Computed values

sodium hexafluoroantimonate (space group R-3, #148), compare: elements / RPBE / volume in RPBE: 20.11 Å³ per atom / formation energy in RPBE: -2.448 eV per atom [observed: NaSbF6 (Fm-3m): volume 17.13 Å³/atom (diffraction), formation enthalpy -2060 kJ/mol (298 K)]
LiMgFeH<sub>7</sub> (space group Pmn2<sub>1</sub>, #31), compare: mixture / RPBE / volume in RPBE: 7.26 Å³ per atom / formation energy in RPBE: -0.117 eV per atom
YPt2Pb (space group P63/mmc), compare: mixture / RPBE / volume in RPBE: 22.10 Å³ per atom / formation energy in RPBE: -0.752 eV per atom
TaPO<sub>2</sub>N<sub>2</sub> (space group I4<sub>1</sub>md, #109), compare: mixture / RPBE / volume in RPBE: 10.69 Å³ per atom / formation energy in RPBE: -1.300 eV per atom
UNiSi (space group Pnma, #62), compare: mixture / RPBE / volume in RPBE: 17.00 Å³ per atom / formation energy in RPBE: -0.469 eV per atom / largest moment on an atom in RPBE: 1.72 μB
Ta<sub>4</sub>MoC<sub>5</sub> (space group I4/m, #87), compare: mixture / RPBE / volume in RPBE: 11.21 Å³ per atom / formation energy in RPBE: -0.404 eV per atom
strontium metatantalate (space group P4/mmm, #123), compare: structure / RPBE / volume in RPBE: 14.27 Å³ per atom / formation energy in RPBE: -2.833 eV per atom [observed: SrTa2O6 (Pnma): volume 13.12 Å³/atom (diffraction)]
lead molybdenum sulfide (space group R-3, #148), compare: mixture / RPBE / volume in RPBE: 20.03 Å³ per atom / formation energy in RPBE: -0.612 eV per atom / largest moment on an atom in RPBE: 0.00 μB [observed: volume 18.63 Å³/atom (diffraction)]
KNiBr<sub>3</sub> (space group P6<sub>3</sub>/mmc, #194), compare: mixture / RPBE / volume in RPBE: 32.15 Å³ per atom / formation energy in RPBE: -0.907 eV per atom / largest moment on an atom in RPBE: 1.43 μB
VWC<sub>2</sub> (space group P6<sub>3</sub>/mmc, #194), compare: mixture / RPBE / volume in RPBE: 9.98 Å³ per atom / formation energy in RPBE: -0.253 eV per atom
LiH<sub>6</sub>AsO<sub>6</sub> (space group R3, #146), compare: mixture / RPBE / volume in RPBE: 8.63 Å³ per atom / formation energy in RPBE: -1.036 eV per atom
BeCN2 (space group I-4m2), compare: structure / RPBE / volume in RPBE: 9.98 Å³ per atom / formation energy in RPBE: -0.324 eV per atom
Hg<sub>3</sub>Re<sub>2</sub>O<sub>8</sub>S<sub>2</sub> (space group R-3m, #166), compare: mixture / RPBE / volume in RPBE: 26.77 Å³ per atom / formation energy in RPBE: -1.084 eV per atom
GdGaAl (space group P-6m2, #187), compare: mixture / RPBE / volume in RPBE: 22.66 Å³ per atom / formation energy in RPBE: -0.548 eV per atom / largest moment on an atom in RPBE: 7.07 μB
Na<sub>2</sub>ZnCo<sub>2</sub>O<sub>5</sub> (space group C2/m, #12), compare: mixture / RPBE / volume in RPBE: 10.14 Å³ per atom / formation energy in RPBE: -1.132 eV per atom
Ta<sub>3</sub>WC<sub>3</sub> (space group R3m, #160), compare: mixture / RPBE / volume in RPBE: 12.29 Å³ per atom / formation energy in RPBE: -0.453 eV per atom